Simulation summary

H2HgNCl (Pmma); HSE06+D3; a: 6.791 Å; unit-cell parameter b: 4.383 Å; c lattice constant: 5.080 Å; D_calc: 5.536 g cm⁻³; average nearest-neighbour interatomic distance: 1.489 Å; minimum first-shell coordination distance d_min of Hg: 2.086 Å; vs experiment: H2HgNCl (Pmm2): density = 5.7 g/cm³ (powder, direct density measurement)
Si4CGe3 (Amm2); r²SCAN; a: 3.745 Å; unit-cell parameter b: 7.441 Å; c lattice constant: 10.59 Å; D_calc: 3.851 g cm⁻³; average nearest-neighbour interatomic distance: 2.164 Å
InCdPS (R3m); r²SCAN; a: 4.164 Å; c lattice constant: 20.47 Å; D_calc: 4.704 g cm⁻³; average nearest-neighbour interatomic distance: 2.536 Å; minimum first-shell coordination distance d_min of P: 2.532 Å; maximum distance from P to its first-shell neighbors: 2.541 Å
PdGeS3 (C2/m); r²SCAN+rVV10; a: 14.18 Å; unit-cell parameter b: 3.462 Å; c lattice constant: 9.102 Å; D_calc: 4.271 g cm⁻³; average nearest-neighbour interatomic distance: 2.253 Å; conventional unit cell angle β: 106.8 degrees; vs experiment: a = 14.217, b = 3.453, c = 9.079 Å (cell quoted from ICSD entry 408505, on the paper's own axes); PdGeS3 (monoclinic): density = 4.298 g/cm³ (X-ray density)
MgSe (R3m); r²SCAN; a: 4.210 Å; c lattice constant: 30.71 Å; D_calc: 3.275 g cm⁻³; average nearest-neighbour interatomic distance: 2.571 Å; vs experiment: MgSe (rock salt, Fm-3m): density = 4.2 g/cm³
SnNi3 (I4/mmm); r²SCAN; a: 3.774 Å; c lattice constant: 7.055 Å; D_calc: 9.741 g cm⁻³; average nearest-neighbour interatomic distance: 2.583 Å
PbZnAg2Te4 (I-42m), at 3 gigapascals; r²SCAN; a: 6.244 Å; c lattice constant: 12.74 Å; D_calc: 6.680 g cm⁻³; average nearest-neighbour interatomic distance: 2.665 Å
Li3SbS4 (P-43m); r²SCAN; a: 5.574 Å; D_calc: 2.596 g cm⁻³; average nearest-neighbour interatomic distance: 2.384 Å; minimum first-shell coordination distance d_min of Sb: 2.354 Å; maximum distance from Sb to its first-shell neighbors: 2.354 Å
Al3In2Sc2N7 (R3m); r²SCAN; a: 3.082 Å; c lattice constant: 53.11 Å; D_calc: 5.686 g cm⁻³; average nearest-neighbour interatomic distance: 2.154 Å
InGaPAs (R3m); r²SCAN; a: 4.087 Å; c lattice constant: 40.25 Å; D_calc: 4.969 g cm⁻³; average nearest-neighbour interatomic distance: 2.454 Å
Rh2Re (Cmcm), under biaxial strain of -1% in the (010) plane; r²SCAN; a: 2.676 Å; unit-cell parameter b: 14.29 Å; c lattice constant: 4.297 Å; D_calc: 15.84 g cm⁻³; average nearest-neighbour interatomic distance: 2.645 Å; minimum first-shell coordination distance d_min of Re: 2.657 Å
Mn3Ir3CrV (P-6m2), uniaxial strain ∥ [11-20]: -2%; PBEsol; a: 5.246 Å; c lattice constant: 4.134 Å; D_calc: 14.42 g cm⁻³; average nearest-neighbour interatomic distance: 2.520 Å; minimum first-shell coordination distance d_min of Cr: 2.516 Å; maximum distance from Cr to its first-shell neighbors: 2.624 Å
In4Ga2P3As3 (P3m1), at 4 GPa; r²SCAN; a: 4.066 Å; c lattice constant: 20.02 Å; D_calc: 5.307 g cm⁻³; average nearest-neighbour interatomic distance: 2.446 Å
CuYBC (P4/nmm); r²SCAN; a: 3.574 Å; c lattice constant: 7.889 Å; D_calc: 5.776 g cm⁻³; average nearest-neighbour interatomic distance: 1.890 Å
AlInO3 (R3m), at 12 gigapascals; r²SCAN; a: 3.187 Å; c lattice constant: 17.64 Å; D_calc: 6.094 g cm⁻³; average nearest-neighbour interatomic distance: 1.902 Å; minimum first-shell coordination distance d_min of Al: 1.840 Å; maximum distance from Al to its first-shell neighbors: 1.852 Å
InNaLi2Cl6 (R3); HSE06; a: 6.548 Å; c lattice constant: 18.08 Å; D_calc: 2.704 g cm⁻³; average nearest-neighbour interatomic distance: 2.524 Å; minimum first-shell coordination distance d_min of Na: 2.723 Å; maximum distance from Na to its first-shell neighbors: 2.884 Å
YCuCl4 (I-4); r²SCAN (remark: doubtful: two programs disagree under PBEsol); a: 5.613 Å; c lattice constant: 10.77 Å
Fr2Se3 (Cmc21); r²SCAN; a: 8.134 Å; unit-cell parameter b: 11.91 Å; c lattice constant: 8.500 Å; D_calc: 5.508 g cm⁻³; average nearest-neighbour interatomic distance: 2.899 Å; mean Se NN distance: 2.380 Å
Ga2PdHf (P4/mmm); r²SCAN; a: 4.046 Å; c lattice constant: 4.010 Å; D_calc: 10.74 g cm⁻³; average nearest-neighbour interatomic distance: 2.848 Å
PtLa2O2 (I4/mmm); r²SCAN; a: 3.954 Å; c lattice constant: 12.80 Å; D_calc: 8.378 g cm⁻³; average nearest-neighbour interatomic distance: 2.561 Å
Pb4S2SeTe (C2/m); r²SCAN; a: 14.45 Å; unit-cell parameter b: 4.360 Å; c lattice constant: 7.542 Å; D_calc: 7.801 g cm⁻³; average nearest-neighbour interatomic distance: 3.042 Å; conventional unit cell angle β: 99.93 degrees
Zn2LaBaSi2 (P-3m1), under biaxial strain of -1% in the (0001) plane; r²SCAN; a: 4.229 Å; c lattice constant: 9.401 Å; D_calc: 5.283 g cm⁻³; average nearest-neighbour interatomic distance: 2.757 Å; minimum first-shell coordination distance d_min of La: 3.242 Å; maximum distance from La to its first-shell neighbors: 3.250 Å
L12 Pd3Fe (Pm-3m); r²SCAN; a: 3.860 Å; D_calc: 10.83 g cm⁻³; average nearest-neighbour interatomic distance: 2.729 Å; vs experiment: a = 3.851 Å (cP4, L1_2 type)
BaSrSc2Se6 (Cm); r²SCAN; a: 14.45 Å; unit-cell parameter b: 5.446 Å; c lattice constant: 7.818 Å; D_calc: 4.410 g cm⁻³; average nearest-neighbour interatomic distance: 2.658 Å; conventional unit cell angle β: 105.1 degrees